Simulation summary

Ge2SSe (Pmc21), sheet, 2 layers by rev-vdW-DF2 → cleavage energy 0.5 J/m²
GaAlN2 (P3m1), (11-20) surface, 6.3 Å film by GGA-PBE → E_vac − E_CBM 3.7 eV
CaGa₂P₂ (P6₃/mmc), (112̄0) surface, 5.8 Å thick layer by PET-MAD-S 1.6+D3(BJ) (machine-learned potential) → E_surf 1.2 J/m²
KBBF (KBe₂BO₃F₂), neutral Be vacancy (VBe), relative to the pure elements, supercell of 36 atoms by GGA-PBEsol (remark: doubtful: it includes the strain energy of another functional's geometry) → formation enthalpy 10.1 eV
Be2YTaSi2 (P-3m1) by PET-OMat-S (machine-learned potential) → softest optical mode frequency at q = 0 (negative if unstable) 147.2 cm-1
Ga4Se3S (P3m1), neutral Se vacancy (site 1 of 3), 32-atom cell, from the pure elements by PBE+D3(BJ) → formation enthalpy 2.8 eV
SrCuNiAs₂ (I4̄m2), (100) surface, 4.1 Å thick layer by GGA-PBEsol → calculated band-gap energy 0.0 eV
CdIn₂, (001) slab, ~8 Å slab cut parallel to {111} of the cubic parent structure, with Sn occupying the outermost In sites by r²SCAN → work function φ 4.1 eV
NaCl-type tin selenide, Bi substituting for Sn (BiSn), Bi doping level: 25% by GGA-PBEsol → lattice parameter a 5.988 Å, mean distance between the dopant and its 6 nearest neighbours 2.994 Å, relative variation of the volume per atom 1.866 %
Co₃Cu (I4/mmm), (100) surface, 5.2 Å thick layer by GGA-PBEsol → nearest-neighbor distance averaged over all atoms 2.428 Å, distance between the top and bottom atomic planes of the slab 3.527 Å, separation of the closest pair of atoms 2.403 Å
O2-type lithium cobalt oxide by GGA-PBE → calculated band-gap energy 1.1 eV
MgTe (P6422), (10-10) surface, 10.3 Å film by HSE06@PBE → E_vac − E_CBM 3.4 eV
HfTa₄C₅ (tetratantalum hafnium pentacarbide) (C2/m), (100) surface, 18.3 Å thick layer by GGA-PBE → N(E) within ~0.2 eV of E_F 0.319 states/eV per atom
Li₂AgAl (F4̄3m), (110) surface, 4.4 Å thick layer by GGA-PBEsol → E_surf 0.9 J/m²
SnSi₂Ge₃ (P1), In substituting for Sn (InSn) (site 2 of 2), on 1 of 4 sublattice sites by GGA-PBEsol → energy of substitution 0.3 eV
GaSc₃O₆ (R3̄), Zr substituting for Sc (ZrSc) (site 1 of 2), on 1 of 12 sublattice sites by r²SCAN+rVV10 (remark: doubtful) → total spin moment per cell 0.012 Bohr magnetons, max. atomic spin moment m_s 0.002 Bohr magnetons
PdNi₂ (Immm), (100) surface, 4.0 Å thick layer by BLYP (remark: doubtful: it includes the strain energy of another functional's geometry) → E_surf 1.6 J/m²
rock salt barium oxide (Fm3̄m), (001) surface, 5.5 Å thick layer by SCAN → ionization potential 3.1 eV; vs observed: BaO (Fm-3m): ionisation energy = 5 eV (photoemission threshold)
Fe₂CoPd (P4/mmm) by GGA-PBE → elastic stiffness c11 267.5 GPa, elastic stiffness c12 85.99 GPa, elastic stiffness c13 145.7 GPa, elastic stiffness c33 233.8 GPa, elastic stiffness c44 92.72 GPa
ordered Al₀.₇₅In₀.₂₅ (Pm3̄m) by SevenNet-0 (machine-learned potential) → atomic volume 19 Å³ per atom
SnSSe (P3m1) by HSE03 → calculated band-gap energy 1.3 eV; vs observed: SnSSe (alloy, P-3m1): band gap = 1.59 eV (nanostructure, diffuse reflectance)
Nb3MoCo2 (Fmm2), (110) surface, 8.5 Å film by GGA-PBE → N(E) within ~0.2 eV of E_F 1.149 states/eV per atom
PrHg₂ (P6/mmm), (112̄0) surface, 5.1 Å thick layer by GGA-PBE (remark: not the ground state) → work function φ 3.6 eV
hcp nickel (P6₃/mmc), (0001) surface, 16.3 Å thick layer by GGA-PBEsol (remark: doubtful: it includes the strain energy of another functional's geometry) → E_surf 2.2 J/m²; vs observed: Ni (fcc, Fm-3m): mean surface energy = 1.8 J/m²